NaAlSi (P4/nmm), +2% biaxial strain in the (001) plane | DFT-PBEsol | cell volume per atom 21.1 Å³/atom; vs observed: unstrained NaAlSi (P4/nmm): volume 21.03 Å³/atom (diffraction)